Calculated properties

crystal; space group; case; theory; remark; result; measured
AlB2-type hafnium diboride; P6/mmm; -; GGA-PBE; -; cell volume per atom 10.0 Å³ per atom; volume = 9.90 Å³/atom (diffraction)
InAlP2; P3m1; (0001)-plane biaxial strain: -4.5%; MACE-MPA-0 (machine-learned potential); -; "E_strain 54.49 meV atom⁻¹; avg. in-plane stress (+ = tension) -8.553 GPa"; -
rhombohedral GeSe; R3m; -; r²SCAN; -; calculated minimum direct band gap 0.624 eV; GeSe (orthorhombic layered, Pnma): smallest direct gap = 1.21 eV (300 K, photoreflectance)
tetragonal thallium indium diselenide; -; -; LDA; -; lowest optical phonon frequency at Γ (imaginary shown as negative) 14.64 cm⁻¹; -
CdMgS2; R3m; -; GGA-PBEsol; -; bulk modulus B 60 GPa; -
B2 PdCu; Pm-3m; -1.2% biaxial strain in the (001) plane; MEAM (force field); -; cell volume per atom 12.7 Å³ per atom; unstrained PdCu (Pm-3m): volume = 13.34 Å³/atom (diffraction)
ferroelectric LiNbO3; R3c; at 8 GPa; AM05; doubtful; harmonic mean of the directional hole effective masses 1.681 m_e; -
CaZn2P2; P-3m1; -; revPBE; -; calculated minimum direct band gap 1.161 eV; -